Simulation summary

We ran DFT-r2SCAN on C14 PuOs2 (under +2.25% shear between [1-100] and [11-20]) and found that its DOS within ~0.4 eV of EF is 1.273 states/eV per atom, its degree of spin polarisation around EF is 37.59 % and its maximum spin magnetic moment on a single atom is 4.563 Bohr magnetons. When ordered Sn0.5625Si0.4375 in P3m1 (under biaxial strain of -0.75% in the (0001) plane) is calculated with DFT-r2SCAN, the DOS within ~0.4 eV of EF is 0.152 states/eV per atom, the E_strain is 1.257 meV per atom and the average in-plane stress (tensile positive) is -0.954 GPa. When Ag4Ga4SeSTe6 in Pm is calculated with BEEF-vdW, the DOS within ~0.4 eV of EF is 0.441 states/eV per atom. We ran rSCAN on Zr8C4O in P-4m2 (under biaxial strain of +1.5% in the (001) plane) and found that its DOS within ~0.4 eV of EF is 0.507 states/eV per atom. When RbFeCl3 in Pm-3m is calculated with DFT-PBEsol, the DOS within ~0.4 eV of EF is 0.834 states/eV per atom, the Voigt–Reuss–Hill shear modulus is 21.66 GPa, the Young's modulus E in the Hill approximation is 55.45 GPa, the maximum spin magnetic moment on a single atom is 3.298 Bohr magnetons, the Hill-averaged Poisson ratio is 0.280 and the speed of sound (longitudinal, polycrystalline) is 4.437 km s⁻¹. As measured, RbFeCl3 (P63/mmc) has an ordered moment of 2 μB (for Fe, 1.6 K, neutron powder diffraction). When La2Pt8NiPd in P-6m2 is calculated with DFT-HSE06, the DOS within ~0.4 eV of EF is 0.554 states/eV per atom. When Y4Sb3Bi in Pmmm is calculated with DFT-PBEsol, the DOS within ~0.4 eV of EF is 0.155 states/eV per atom and the configurational energy (I4/mmm ordering taken as zero) is -0.621 meV per atom. When Au3Ag6In2 in C2/m is calculated with DFT-PBEsol, the DOS within ~0.4 eV of EF is 0.277 states/eV per atom.